First-principles data

When HfTiP (P-62m) is calculated with PBEsol+SOC, the density of states within about 0.2 eV of the Fermi energy is 0.893 states/eV per atom.

When Al3 As2 B1 P2 (Cmm2, No. 35) is calculated with GFN1-xTB (tight binding), the volume per atom is 19.1 A^3/atom.

When As1 Cd1 K4 P1 (R3m, No. 160) is calculated with HSE06@PBE, the computed band gap is 1.31 eV.

When In3Sc2N5 (C2/m) (+3% uniaxial strain along [001]) is calculated with GGA-PBEsol, the electron effective mass is 0.17 mₑ.

When N2 Pb3 Sc8 Sn1 (Amm2, No. 38) is calculated with HSE, the computed band gap is 0.00 eV.

When C6 Ge1 Si3 (Cm, No. 8) (-1.2% [100] uniaxial strain) is calculated with SevenNet-0 (machine-learned potential), the volume per atom is 9.6 A^3/atom.

When Y6ScInN8 (P2/m) (+1.6% uniaxial strain along [100], other dimensions held) is calculated with evGW0@r2SCAN, the computed lowest direct band-gap energy E_dir is 1.096 eV.

When Cr1 Mo4 Si3 (I4/mcm, No. 140) (-0.5% equibiaxial strain in (100)) is calculated with MACE-MPA-0 (machine-learned potential), the energy relative to the unstrained structure is 0.924 meV/atom and the mean in-plane stress σ_∥ (positive = tensile) is -2.199 GPa.

When At1 N1 Zr1 (Pmmn, No. 59) is calculated with vdW-DF2 (remark: without LO-TO splitting), the ω_max(Γ) is 574 cm⁻¹.

When Ag1 Co2 In4 Ti4 (P2/m, No. 10) (-1.2% equibiaxial strain in (001)) is calculated with SevenNet-l3i5 (machine-learned potential), the volume per atom is 17.8 A^3/atom.

We ran HSE12s on Ga1 In1 S3 (P61, No. 169) (-4.5% strain along the [0001] axis, no transverse cell relaxation) and found that its computed lowest direct band-gap energy E_dir is 3.421 eV. In the lab, unstrained Ga1 In1 S3 (P61) shows a band gap of 2.73 eV (imaging spectroscopic ellipsometry).

When Cu3 Mo3 Ru2 (R32, No. 155) is calculated with LDA (remark: doubtful: it includes the strain energy of another functional's geometry), the formation enthalpy is 0.27 eV atom⁻¹.

We ran r2SCAN+rVV10 on Ge1 S7 Sb4 (P-3m1, No. 164) (+1.5% equibiaxial strain in (0001)) and found that its out-of-plane strain normal to (0001) is -1.388 %.

When Ge1 Ru2 Si1 (P21, No. 4) is calculated with GGA-PBEsol, the volume per atom is 13.5 A^3/atom.

We ran GFN1-xTB (tight binding) on Cd1 Cu2 I4 (I-42m, No. 121) and found that its lowest zone-center optical phonon frequency (negative if imaginary) is 54.34 cm⁻¹.

We ran r²SCAN on C1 Ca2 Fe2 Pb2 (C2/m, No. 12) (-4.5% equibiaxial strain in (001)) and found that its density of states within about 0.2 eV of the Fermi energy is 0.573 states/eV per atom, its energy relative to the unstrained structure is 28.43 meV/atom and its mean in-plane stress σ_∥ (positive = tensile) is -4.815 GPa.